First-principles data

We ran DFT-PBE on a thin film exposing the (100) face of zirconium(IV) oxide (t ≈ 7 Å, outermost O atoms replaced with S) and found that its electron affinity is 5.21 eV. When B1 O1 W4(100) (#119) (6.5 Å slab) is calculated with DFT (LDA) (remark: doubtful: it includes the strain energy of another functional's geometry), the surface energy σ is 2.44 J m⁻². When Bi2 Sb4 Se2 Te7 (#8) is calculated with SevenNet-0+D3(BJ) (machine-learned potential), the frequency of the lowest Γ-point optical mode (negative values denote imaginary frequencies) is 29.10 1/cm. When Cd1 O2 Zn1(110) (#123) (9.2 Å slab) is calculated with PBEsol+D4, the E_vac − E_F is 4.73 eV. In experiments on MoO3 (Pnma), the ionisation energy is 9.5 eV. When a 2D form of molybdite (molybdic anhydride) (number of layers: 2) is calculated with HSE06@PBE, the IP is 9.56 eV. When Heusler NbRu2Al(110) (8.7 Å slab) is calculated with DFT-PBEsol, the theoretical E_gap is 0.00 eV. We ran DFT-PBEsol on MnCoFe4O8 (F-43m) and found that its cell volume per atom is 9.4 Å^3/atom. Measurements on GaP (P63mc) find a band gap of 2.19 eV (nanostructure, film, 10 K, photoluminescence excitation). When wurtzite gallium monophosphide(11-20) (5.8 Å slab) is calculated with HSE06@PBE, the theoretical E_gap is 1.82 eV. We ran r2SCAN+rVV10 on a 2D form of zirconium triselenide (#11) (layer number N = 1) and found that its electron affinity is 5.04 eV. When Al2 Au1 Co1 Tl2(11-20) (#166) (6.3 Å slab) is calculated with DFT-r2SCAN, the E_vac − E_F is 4.17 eV. We ran RPBE on a V_{P}× center in Al1 Ga1 P1 Sb1 (#160) (simulation box of 28 atoms) and found that its N(E) within ~0.4 eV of E_F is 0.215 states/eV per atom. When Ge1 Hf2 O8 Si1 (#71) is calculated with DFT-PBE, the directionally averaged hole effective mass (harmonic mean) is 1.694 mₑ, the G_VRH is 113.0 GPa, the Young's modulus E in the Hill approximation is 290.0 GPa, the largest normal-mode wavenumber at the simulation cell's Brillouin-zone center is 802.8 1/cm, the Poisson's ratio (Voigt–Reuss–Hill average) is 0.283 and the longitudinal acoustic velocity (polycrystalline average) is 7.054 km/s. When C2 Ta1 V1(110) (#123) (4.3 Å slab) is calculated with PET-OMAD-S (machine-learned potential), the surface energy σ is 1.62 J m⁻². When Al5 Ga1 N6(10-10) (#157) (9.4 Å slab) is calculated with DFT-r2SCAN, the electron affinity is 2.64 eV. We ran DFT-PBE on Ge1 Ni2 Si1(010) (#26) (5.8 Å slab) and found that its average nearest-neighbor distance is 2.284 angstrom, its separation of the film's two opposite outermost atomic planes is 4.301 angstrom and its minimum nearest-neighbour distance is 2.234 angstrom. We ran DFT (LDA) on C1 Hf1 N2 Zr2(010) (#44) (4.6 Å slab) (remark: doubtful: it includes the strain energy of another functional's geometry) and found that its surface energy σ is 2.09 J m⁻². When Mg substituting for Mn in MnPtNi6 (Fm-3m) (1 in 4) is calculated with SevenNet-l3i5 (machine-learned potential), the ΔE_sub is -0.47 eV. We ran DFT-HSE06 on a sheet of B3P2N (Cmcm) (1 layer) and found that its theoretical lowest direct bandgap is 1.528 eV. We ran DFT-r2SCAN on C3 Si5 Sn2 (#44) (remark: doubtful: it includes the strain energy of another functional's geometry) and found that its E_f is 0.77 eV/atom. We ran DFT (LDA) on an As_{Ge} center in Ge1 Si7 (#6) (1 out of 4) and found that its theoretical energy separation between the highest filled and lowest empty states is 0.000 eV. When Pd1 Pt1 Si2(010) (#26) (12.0 Å slab) is calculated with DFT-r2SCAN (remark: doubtful: it includes the strain energy of another functional's geometry), the surface energy σ is 2.09 J m⁻². We ran HSE06@PBE on Mo1 Se3 Te1 W1 (#156) and found that its theoretical largest E_g near the Fermi energy is 0.991 eV and its theoretical energy separation between the highest filled and lowest empty states is 0.991 eV. We ran HSE06@PBE on Al1 Ga1 Sb2(11-20) (#160) (13.2 Å slab) and found that its theoretical lowest direct bandgap is 1.262 eV. When Ga3 In1 Se4 (#156) is calculated with DFT-HSE06, the theoretical largest E_g near the Fermi energy is 1.528 eV and the theoretical energy separation between the highest filled and lowest empty states is 1.528 eV.